Mg6RhAg2(10-10) surface (space group P-3m1), thickness t = 8.0 Å by vdW-DF -> work function Φ 3.33 eV
Pt7Ni2, thin (11-20)-oriented layer, thickness ≈ 7 Å, indexed as {211} in the underlying cubic cell, Au substituted for the outermost Pt by GGA-PBEsol -> work function Φ 5.36 eV
BaCaCu2Si2 (space group P-3m1), (11-20) surface, 6.1 Å film by DFT-LDA -> work function Φ 3.24 eV
Hf2ZrS4Se2, neutral V_S center (site 3 of 4) in a sheet, 27 atoms per supercell by DFT-LDA -> work function Φ 5.19 eV
Mg8Pt2Bi3(110) surface (space group Cmmm), thickness t = 15.3 Å by HLE17 -> work function Φ 3.90 eV
WPt2Ni2(110) surface (space group C2/m), thickness t = 9.5 Å by BEEF-vdW -> work function Φ 5.22 eV
AuCu4 (space group I4/mmm), (110) surface, 5.8 Å film by r2SCAN meta-GGA -> work function Φ 4.84 eV
FeCoNi3(11-20) surface (space group R3m), thickness t = 7.4 Å by r2SCAN meta-GGA -> work function Φ 4.21 eV
Fe4Zn3, (001) film, about 10 Å thick ({100} on the underlying cubic axes), with Hg for the outermost Zn by HSE06 hybrid DFT (remark: doubtful) -> work function Φ 4.26 eV
MoNiSi (space group Pnma), (100) surface, 6.0 Å film by r²SCAN+rVV10 -> work function Φ 4.86 eV
damiaoite (PtIn2), (311) surface, thickness t = 7.7 Å by GGA-PBEsol -> work function Φ 4.42 eV
D024 TiPt3(0001) surface (space group P6_3/mmc), thickness t = 11.2 Å by r²SCAN+D3(BJ)-ATM+SOC -> work function Φ 5.28 eV; vs expt.: TiPt3 (Pm-3m): work function = 5.02 eV (single crystal, (111) face, ultraviolet photoelectron spectroscopy)